Calculated properties

ordered GaTe0.125Se0.875 (P3m1), -0.75% [11-20] uniaxial strain | PBEsol+D3 | computed lowest direct bandgap 0.583 eV
CaCd2Sb2 (P-3m1), at 4 GPa | HSE06 | computed lowest direct bandgap 1.023 eV
SnGe (C2/m), at 8 GPa | HSE06 | computed lowest direct bandgap 0.682 eV
In3CuSb2Te2 (P-4m2), -1% [100] uniaxial strain | HISS | computed lowest direct bandgap 0.886 eV | E(ε) − E(0) 0.685 meV per atom | σ (uniaxial, tension positive) -0.683 GPa
ZnSrO2 (R-3m), P = 12 GPa | HSE06 | computed lowest direct bandgap 4.814 eV; vs measured: ZnSrO2 (Pnma): band gap 3.95 eV (nanostructure, optical absorption edge)
Zn5CdS4Se2 (P3m1), +6.75% shear deformation between [0001] and [11-20] | DD-PBE0 | computed lowest direct bandgap 2.573 eV
Rb2SICl3Br2 (Fmm2), lattice fixed to that of Cs2SICl3Br2 | DD-r2SCANH | computed lowest direct bandgap 3.354 eV
Al2Ga3InSb6 (P3m1) | M05-2X | computed lowest direct bandgap 2.926 eV